Calculated properties

| Compound | Space group | System | Method | Result | experiment |
|---|---|---|---|---|---|
| ZrVSe4 | Pc | +0.8% biaxial strain in the (001) plane | PBEsol | lattice parameter along the a axis 6.291 Å; unit-cell edge length b 6.376 Å; lattice parameter c 6.495 Å; ρ_calc 5.920 g/cc; average nearest-neighbour interatomic distance 2.531 Å; shortest Zr–X distance (X in the first shell) 2.557 Å | - |
| TaNbP2 | Pmm2 | -2% uniaxial strain along [010] | PBEsol | lattice parameter along the a axis 3.339 Å; unit-cell edge length b 3.249 Å; lattice parameter c 11.35 Å; ρ_calc 9.056 g/cc; average nearest-neighbour interatomic distance 2.508 Å; shortest Nb–X distance (X in the first shell) 2.504 Å | - |
| cubic K3Bi | Fm-3m | - | PBEsol | lattice parameter along the a axis 8.548 Å; ρ_calc 3.470 g/cc; average nearest-neighbour interatomic distance 3.701 Å | a = 8.805 Å (powder X-ray diffraction); K3Bi (hexagonal, P63/mmc): density = 2.98 g/cm³ (calculated (X-ray) density) |
| TiSnS4 | Cm | -1% biaxial strain in the (100) plane | r2SCAN+D3(BJ) | lattice parameter along the a axis 24.27 Å; unit-cell edge length b 3.496 Å; lattice parameter c 6.166 Å; ρ_calc 3.869 g/cc; average nearest-neighbour interatomic distance 2.458 Å; shortest S–X distance (X in the first shell) 2.422 Å | - |
| K2LiVS4 | Fddd | +1% isotropic strain within the (001) plane | PBEsol | lattice parameter along the a axis 5.821 Å; unit-cell edge length b 12.72 Å; lattice parameter c 21.81 Å; ρ_calc 2.175 g/cc; average nearest-neighbour interatomic distance 2.453 Å; shortest V–X distance (X in the first shell) 2.149 Å | - |
| ZrTi5N6 | C2/m | +2.4% uniaxial strain parallel to [010] | PBEsol | lattice parameter along the a axis 13.13 Å; unit-cell edge length b 3.091 Å; lattice parameter c 5.993 Å; ρ_calc 5.813 g/cc; average nearest-neighbour interatomic distance 2.084 Å; shortest Zr–X distance (X in the first shell) 2.186 Å | - |
| K6CdTe4 | P63mc | - | PBE | lattice parameter along the a axis 11.16 Å; lattice parameter c 8.509 Å; ρ_calc 3.102 g/cc; average nearest-neighbour interatomic distance 3.246 Å | - |
| Ag6AsPS6 | R3 | - | r2SCAN | lattice parameter along the a axis 10.59 Å; lattice parameter c 9.251 Å; ρ_calc 5.238 g/cc; average nearest-neighbour interatomic distance 2.308 Å; shortest As–X distance (X in the first shell) 2.283 Å; largest As–ligand distance in the first coordination shell 2.283 Å | - |